Ga4Al3As6P (space group I-4m2); MACE-MPA-0 (machine-learned potential); lowest q = 0 optical phonon frequency ν_opt (minus sign if imaginary): 47.91 cm^-1
MnAu (space group Pm-3m), +1% uniaxial strain along [001], other dimensions held; LDA; net magnetic moment μ: 0.00 Bohr magnetons per atom
8H-ZnS, +1% uniaxial strain along [0001]; PBE; computed direct band gap: 1.979 eV [measured: unstrained ZnS (8H, P63mc): band gap = 3.83 eV]
MgZn2O3 (space group Cmc21); HSE06@PBE; computed band gap Eg: 3.09 eV [measured: MgZn2O3 (alloy, P63mc): band gap = 3.99 eV (film, optical transmission)]
TiGaSb (space group Fdd2), +1.6% biaxial strain in the (010) plane; PBEsol; electronic DOS in a window of about ±0.2 eV centered on the Fermi energy: 0.378 states/eV per atom; strain energy per atom: 4.565 meV/atom; mean in-plane stress (negative in compression): 3.036 GPa
rock salt SrO (space group Fm-3m), +1% uniaxial strain along [001]; PBEsol (remark: without LO-TO splitting); maximum zone-center phonon frequency (no LO-TO splitting): 212 cm^-1 [measured: unstrained SrO (Fm-3m): highest zone-centre phonon = 227 cm⁻¹ (infrared dielectric response)]
IrPdNi2Si4 (space group Pm); PET-OMat-S (machine-learned potential); compression modulus: 170 GPa
ScZnAlC2 (space group P-4m2), at 4 GPa; MACE-MPA-0 (machine-learned potential); lowest q = 0 optical phonon frequency ν_opt (minus sign if imaginary): 103.5 cm^-1